Simulation summary

formula & space group & case & functional & remark & result & lab value \\
\hline
IrY & Pm-3m, No. 221 & fixed LuIr cell & DFT-PBEsol & - & calculated VBM–CBM gap 0.00 eV & - \\
stishovite (SiO$_{2}$) & P4$_{2}$/mnm, No. 136 & P = 4 GPa & non-SCC DFTB (tight binding) & - & mean atomic volume 7.4 A^3/atom & SiO2 (P42/mnm) at ambient pressure: volume 7.75 Å³/atom (diffraction) \\
CuAgCo$_{2}$ & P2/m, No. 10 & +0.75% equibiaxial strain in (001) & DFT-PBEsol & - & D(E) averaged from about 0.2 eV below to about 0.2 eV above E$_{F}$ 1.073 states/eV per atom; average band velocity magnitude at E$_{F}$ 2.908 10⁵ m/s; spin polarization near the Fermi level -70.08 %; maximum site-projected spin moment 1.682 μ_B; strain energy 1.534 meV per atom; avg. in-plane stress (+ = tension) 2.735 GPa & - \\
2H-MoTe$_{2}$ & - & under uniaxial strain of -1% in the [11-20] direction & vdW-DF-cx & - & mean atomic volume 25.3 A^3/atom & unstrained MoTe2 (P63/mmc): volume 24.96 Å³/atom (diffraction) \\
AlGaCoPd & P4mm, No. 99 & P = 8 GPa & DFT-PBE & - & D(E) averaged from about 0.2 eV below to about 0.2 eV above E$_{F}$ 0.440 states/eV per atom; average band velocity magnitude at E$_{F}$ 5.378 10⁵ m/s; spin polarization near the Fermi level 17.16 %; maximum site-projected spin moment 0.443 μ_B & - \\
Al$_{2}$CuO$_{2}$S$_{2}$ & Imma, No. 74 & under uniaxial strain of +1% in the [010] direction & DFT-PBEsol & - & mean atomic volume 13.0 A^3/atom & - \\
InTlAs$_{2}$ & P4/mmm, No. 123 & - & DFT (LDA) & - & calculated VBM–CBM gap 0.00 eV & - \\
Mo & P6$_{3}$/mmc, No. 194 & - & LDA (VWN) & - & D(E) averaged from about 0.2 eV below to about 0.2 eV above E$_{F}$ 1.289 states/eV per atom; average band velocity magnitude at E$_{F}$ 5.221 10⁵ m/s & - \\
AlInYN$_{3}$ & I4mm, No. 107 & - & DFT-PBEsol & - & mean atomic volume 12.0 A^3/atom & - \\
Al$_{12}$HgMn$_{16}$ & I-43m, No. 217 & - & DFT-PBE & - & maximum site-projected spin moment 3.070 μ_B & - \\
TiF$_{3}$ & - & sheet & DFT-r2SCAN & - & valence band maximum below the vacuum level 5.25 eV & - \\
TaVO$_{4}$ & I4$_{1}$md, No. 109 & +2% equibiaxial strain in (001) & DFT (LDA) & - & net magnetic moment μ 0.33 μB/atom & - \\
LaAuAl3 & I4mm & - & SevenNet-0 (machine-learned potential) & - & mean atomic volume 21.1 A^3/atom & - \\
Al$_{3}$Ga$_{2}$InN$_{6}$ & P3m1, No. 156 & - & HSE06@PBE & - & calculated VBM–CBM gap 2.15 eV & - \\
InSc$_{2}$N$_{3}$ & Immm, No. 71 & under uniaxial strain of -3.6% in the [100] direction & DFT-HSE06 & - & calculated VBM–CBM gap 2.07 eV & - \\
Ti$_{2}$NbHfSi$_{4}$ & Pmmm, No. 47 & P = 4 GPa & DFT-r2SCAN & - & d$_{max}$ from Nb to its first coordination shell 2.968 Å; ΔV/V$_{0}$ -2.919 % & - \\
SnTaCa$_{2}$O$_{6}$ & P4/mmm, No. 123 & - & DFT-PBE & - & ΔE$_{f}$ -2.41 eV atom⁻¹ & - \\
Al$_{2}$CuTi & R3m, No. 160 & - & DFT-PBEsol & - & D(E) averaged from about 0.2 eV below to about 0.2 eV above E$_{F}$ 0.598 states/eV per atom; average band velocity magnitude at E$_{F}$ 3.126 10⁵ m/s & - \\
NbSi$_{5}$C$_{6}$ & P3m1, No. 156 & - & WC & - & D(E) averaged from about 0.4 eV below to about 0.4 eV above E$_{F}$ 0.229 states/eV per atom & - \\
MoWS$_{4}$ & P-6m2, No. 187 & -1.5% equibiaxial strain in (0001) & PET-OMat-S+D3(BJ) (machine-learned potential) & - & strain energy 6.860 meV per atom; avg. in-plane stress (+ = tension) -4.284 GPa & - \\
NiPdCoFe & Pmmm, No. 47 & +1.5% equibiaxial strain in (100) & DFT-PBEsol & - & D(E) averaged from about 0.2 eV below to about 0.2 eV above E$_{F}$ 0.731 states/eV per atom; spin polarization near the Fermi level -56.37 %; maximum site-projected spin moment 2.856 μ_B; strain energy 3.685 meV per atom; avg. in-plane stress (+ = tension) 3.354 GPa & - \\
beta-MnB & - & ferromagnetically ordered & DFT-r2SCAN & doubtful: it includes the strain energy of another functional's geometry & ΔE$_{f}$ -0.47 eV atom⁻¹ & MnB (orthorhombic, Pnma): formation enthalpy -75.3 kJ/mol, or -0.39 eV/atom (298.15 K) \\
rocksalt InN & - & - & DFT (LDA) & - & mean atomic volume 12.2 A^3/atom & InN (P63mc): volume 15.39 Å³/atom (diffraction) \\
WVN$_{2}$ & Imm2, No. 44 & -3% [100] uniaxial strain, lateral dimensions fixed & DFT-r2SCAN & - & mean nearest-neighbor separation 2.104 Å; shortest N–X distance (X in the first shell) 2.104 Å; d$_{max}$ from N to its first coordination shell 2.124 Å & - \\
TiZrMg$_{2}$O$_{6}$ & P4/mmm, No. 123 & - & DFT-PBEsol & - & mean atomic volume 12.3 A^3/atom & - \\
Nb$_{3}$Mg & Pm-3n, No. 223 & - & DFT (LDA) & - & mean atomic volume 17.5 A^3/atom & - \\
HfZrPb$_{2}$O$_{6}$ & Pmm2, No. 25 & +2% equibiaxial strain in (001) & DFT-PBEsol & - & CBM effective mass 0.33 m_e & - \\
Ti$_{2}$CN & P4/mmm, No. 123 & under uniaxial strain of -1% in the [100] direction & GFN1-xTB (tight binding) & - & strain energy 0.843 meV per atom; σ$_{uniaxial}$ (tensile > 0) -3.274 GPa & - \\
PbZrSr$_{2}$O$_{6}$ & Pmm2, No. 25 & - & MACE-MPA-0 (machine-learned potential) & - & lowest ω$_{opt}$(Γ) (< 0 if imaginary) -36.52 cm⁻¹ & - \\
rhombohedral GeSe & - & - & MACE-MPA-0 (machine-learned potential) & - & B$_{0}$ 30 GPa & GeSe (Pnma): bulk modulus 37.9 GPa \\
WMoCSi & P3m1 & - & DFT-PBEsol & - & lattice constant a 2.963 Å; cell length c 6.508 Å; D$_{calc}$ 10.73 g cm⁻³; mean nearest-neighbor separation 2.279 Å & - \\
NiHfGe$_{2}$ & Pmn2$_{1}$, No. 31 & - & LAK & doubtful: it includes the strain energy of another functional's geometry & ΔE$_{f}$ -0.20 eV atom⁻¹ & - \\